Simulation summary

BaPbFeBiO6 [F-43m], spins alternating (001) planes | r2SCAN meta-GGA | net magnetization 0.00 Bohr magnetons per atom
CoPtAl2 [P4/mmm] | PET-OMat-S (machine-learned potential) | c44 99.60 GPa | ν_VRH 0.382
ordered Mg0.625Cd0.375Te [P222] | DFT (PBEsol) | formation energy -0.65 eV per atom
Pb3SO6 [P21/m] | DFT-LDA | volume 15.3 Å³/atom; vs experiment: volume 16.23 Å³/atom (diffraction)
PdNi2 [I4/mmm], spins alternating (100) planes | DFT (PBE) | density ρ 9.997 g/cc | ⟨dNN⟩ 2.501 angstrom
ZrNb4N5 [I4/mmm] | DFT-LDA | formation energy -1.58 eV per atom
CuPt-ordered Ga2PAs [R3m], +2.25% biaxial strain in the (0001) plane | HSE06@PBE | calculated band-gap energy 1.09 eV; vs experiment: unstrained Ga2PAs (alloy, F-43m): band gap 2.0 eV (300 K)
ordered HfS0.5Se1.5 [P3m1] | rev-vdW-DF2 | density ρ 7.184 g/cc | ⟨dNN⟩ 2.630 angstrom | unit cell dimension a 3.704 angstrom | cell parameter along the c axis 12.18 angstrom | mean Hf-site bond distance (CN = 6) 2.641 angstrom
ZrSi3O8 [P3], -0.8% uniaxial strain along [0001] | r2SCAN meta-GGA | unit cell dimension a 5.290 angstrom | cell parameter along the c axis 9.068 angstrom | density ρ 2.293 g/cc | ⟨dNN⟩ 1.639 angstrom | smallest first-neighbour distance of oxygen 1.600 angstrom | distance from O to its farthest first-shell neighbor 1.620 angstrom
Ga2S2Te [I4_1md], +0.8% biaxial strain in the (001) plane | DFT (PBEsol) | me* 0.39 m₀
cinnabar-type mercuric selenide [P3_121], +4.5% biaxial strain in the (10-10) plane | GW (G0W0@PBE) | calculated band-gap energy 1.22 eV; vs experiment: unstrained HgSe (F-43m): band gap 0.0 eV (zero-gap material)
HgMg7S6Se2 [Cm] | DFT-LDA | volume 23.5 Å³/atom
ScNbCo2Bi2 [R3m] | PET-OMat-S (machine-learned potential) (remark: without LO-TO splitting) | highest Γ-point phonon frequency 256 cm⁻¹
Ca2SiCO6 [R32], +2.4% biaxial strain in the (0001) plane | HSE06 hybrid DFT | calculated band-gap energy 5.41 eV
NbMoRuCo [Pmmm], +2.4% biaxial strain in the (001) plane, other dimensions held | DFT (PBE) | near-Fermi-level density of states (DOS, window half-width ≈ 0.2 eV) 1.206 states/eV per atom | average vF 4.017 10⁵ m/s | half-trace of the in-plane stress tensor (compression negative) 10.93 GPa
Ru11Rh [Pmm2] | WC | near-Fermi-level density of states (DOS, window half-width ≈ 0.4 eV) 0.878 states/eV per atom
HfTiNb2N4 [P2/m], -1% uniaxial strain along [001] | DFT (PBEsol) | calculated band-gap energy 0.00 eV
ZnPtO3 [Cmcm] | r2SCAN meta-GGA | unit cell dimension a 3.055 angstrom | lattice constant b 9.545 angstrom | cell parameter along the c axis 7.083 angstrom | density ρ 9.921 g/cc | ⟨dNN⟩ 2.023 angstrom | smallest first-neighbour distance of zinc 2.033 angstrom
Ti4C3N [Pm-3m] | DFT-LDA | formation energy -1.27 eV per atom
Cd3SSe2 [P-3m1] | HSE06 hybrid DFT | calculated band-gap energy 0.54 eV
ordered Mg0.75Cd0.25S [P-43m], -4.5% biaxial strain in the (111) plane | DFT (PBEsol) | softest optical mode frequency at q = 0 (negative if unstable) 65.95 cm⁻¹ | average electronic part of the relative permittivity 4.640 | orientationally averaged refractive index in the long-wavelength limit 2.154 | birefringence Δn (ne − no) 0.037
NbMnSi [P-62m] | DFT (PBEsol) | unit cell dimension a 6.367 angstrom | cell parameter along the c axis 3.434 angstrom | density ρ 7.271 g/cc | ⟨dNN⟩ 2.436 angstrom; vs experiment: a = 6.416, c = 3.553 Å (Fe2P type, 293 K)
ZnCo2Mn2O8 [C2] | PBE+U | unit cell dimension a 5.746 angstrom | lattice constant b 12.50 angstrom | cell parameter along the c axis 8.225 angstrom | β angle of the conventional unit cell 90.30 degrees
BiSbSe3 [C2/m] | r2SCAN+rVV10 (remark: doubtful: it includes the strain energy of another functional's geometry) | formation energy -0.32 eV per atom
ordered ZnS0.75Te0.25 [Cm], -3% biaxial strain in the (001) plane, other dimensions held | r2SCAN meta-GGA | ΔE vs. the undeformed cell 21.32 meV per atom | half-trace of the in-plane stress tensor (compression negative) -5.951 GPa
CaNiHg [Pnma] | DFT (PBE) | net magnetization 0.00 Bohr magnetons per atom
SnWO5 [Cm], at 2.5 GPa | r2SCAN meta-GGA | direction-averaged hole mass mh (harmonic mean) 5.080 m₀
La2YLuO6 [Pm], -1.2% uniaxial strain along [010] | DFT (PBE) | ΔE vs. the undeformed cell 0.187 meV per atom | uniaxial stress σ (positive in tension) -0.249 GPa
15R-zinc(II) sulfide | DFT (PBE) | me* 0.17 m₀; vs experiment: ZnS (phase not stated): electron mass 0.28 m_e (at Γ)
InGa2AlO6 [R3] | SevenNet-l3i5 (machine-learned potential) | formation energy -2.01 eV per atom
FeMn3Zn4 [P4/mmm], +1% biaxial strain in the (001) plane | DFT (PBEsol) | net magnetization 1.31 Bohr magnetons per atom
LuTlPI [R3m] | PET-OMat-S+D3(BJ) (machine-learned potential) | c44 17.40 GPa | ν_VRH 0.200